DFT results

In the lab, unstrained CsI (Pm-3m) shows a volume of 47.62 Å³/atom (diffraction). With SCAN, we obtain for B2 CsI (biaxially strained by -3.6% in the (110) plane) a V/N of 46.2 Å³/atom. Calculations on trigonal SrCu2As2 [P-3m1, No. 164] (biaxially strained by +2.4% in the (0001) plane) with CHGNet 0.3.0 (machine-learned potential) yield an elastic strain energy of 3.035 meV/atom and a mean in-plane stress (negative in compression) of 1.008 GPa. When unstrained LiGaO2 (Pna21) is measured, the band gap is 5.2 eV. With GW (G0W0@PBE), we obtain for α-LiGaO2 (uniaxial strain ∥ [0001]: -1%) a calculated band-gap energy of 6.14 eV. With DFT-PBEsol, we obtain for monoclinic ordered Sc0.25Al0.25Ga0.5N [Pm, No. 6] a V/N of 11.8 Å³/atom. With HSE06@PBE, we obtain for Li2HCl [P4/mbm] a calculated min. direct gap of 4.079 eV. Calculations on tetragonal Zr2N [P4_2/mnm, No. 136] (uniaxial strain ∥ [001]: +3.6%) with DFT-PBEsol yield an electronic DOS in a window of about ±0.2 eV centered on the Fermi energy of 0.534 states/eV per atom, an elastic strain energy of 19.14 meV/atom and a uniaxial tensile stress (negative in compression) of 10.59 GPa. With DFT-PBEsol, we obtain for tetragonal Sr2HfNbO6 [P4/mmm, No. 123] an electronic DOS in a window of about ±0.2 eV centered on the Fermi energy of 0.215 states/eV per atom, a G_VRH of 89.38 GPa, an E_VRH of 229.9 GPa, a C11 of 369.0 GPa, a C12 of 81.37 GPa and a C13 of 89.02 GPa. When CdSe (F-43m) is measured, the Young's modulus is 53 GPa (film, on GaSb (211)B substrate, nanoindentation). When CdSe (P63mc) is measured, the shear modulus is 15 GPa (polycrystal, 298 K). Calculations on zinc-blende CdSe with DFT-PBEsol yield a G_VRH of 15.30 GPa, an E_VRH of 41.82 GPa and an energy relative to wurtzite of -1.10 meV/atom. With PET-OMat-S (machine-learned potential), we obtain for tetragonal AgS4I [I4_1/a, No. 88] a ΔHf of 0.28 eV atom⁻¹. Calculations on VWC [P3m1] (on the lattice of TaWC) with DFT-PBE yield a calculated band-gap energy of 0.00 eV. With CHGNet 0.3.0 (machine-learned potential), we obtain for orthorhombic Fe2Co3Ni3 [Pmmm, No. 47] (+4.5% (001) biaxial strain, out-of-plane dimension fixed) an elastic strain energy of 34.26 meV/atom and a mean in-plane stress (negative in compression) of 11.20 GPa. With SevenNet-l3i5 (machine-learned potential), we obtain for monoclinic ordered Mg0.5Hg0.5Te5 [C2/m, No. 12] a ΔHf of -0.11 eV atom⁻¹. Calculations on tetragonal LaYAu2Bi4 [P4mm, No. 99] (uniaxial strain ∥ [100]: +2%) with revPBE yield an electronic DOS in a window of about ±0.2 eV centered on the Fermi energy of 0.401 states/eV per atom. In the lab, La2Zn17 (R-3m) shows a volume of 16.89 Å³/atom (diffraction). Calculations on rhombohedral La2Zn17 [R-3m, No. 166] with DFT-PBE yield a V/N of 16.9 Å³/atom. Measurements on unstrained BaSnO3 (Pm-3m) find a volume of 13.87 Å³/atom (diffraction). Calculations on cubic BaSnO3 [Pm-3m] (+2.4% biaxial strain in the (110) plane) with DFT-r2SCAN yield a V/N of 14.7 Å³/atom. Measurements on unstrained Co3O4 (Fd-3m) find a volume of 9.37 Å³/atom (diffraction). Calculations on Co3O4 [Fd-3m] (-4.5% biaxial strain in the (001) plane) with PET-OMat-S (machine-learned potential) yield a V/N of 9.2 Å³/atom. With DFT-PBEsol, we obtain for monoclinic HfV3O8 [C2/m, No. 12] (same cell size and shape as HfNb3O8) a net magnetic moment μ of 0.25 μ_B/atom. Calculations on tetragonal CdLaYO4 [I4mm, No. 107] with DFT-PBE yield a calculated min. direct gap of 2.106 eV. With DFT-PBEsol, we obtain for rhombohedral NiZnTi2O6 [R3, No. 146] (uniaxial strain ∥ [1-100]: -1%) a net magnetic moment μ of 0.20 μ_B/atom. With DFT-PBE, we obtain for a sheet of MoReTe4 an electronic DOS in a window of about ±0.2 eV centered on the Fermi energy of 0.359 states/eV per atom. Calculations on hexagonal ordered W0.5Mo0.5Se2 [P-6m2, No. 187] (biaxially strained by -1% in the (0001) plane) with PBE+D3(BJ) yield a V/N of 19.5 Å³/atom. With MACE-MPA-0 (machine-learned potential), we obtain for rhombohedral Rb2LiLuCl6 [R-3m, No. 166] a V/N of 28.8 Å³/atom. Experiment gives MgO (phase not stated) a band gap of 7.8 eV (bulk value, approximate). With HSE03, we obtain for zinc-blende MgO a calculated band-gap energy of 4.96 eV. Calculations on monoclinic HfPtS4 [P2/m, No. 10] with GW (G0W0@PBE) yield a calculated min. direct gap of 1.534 eV.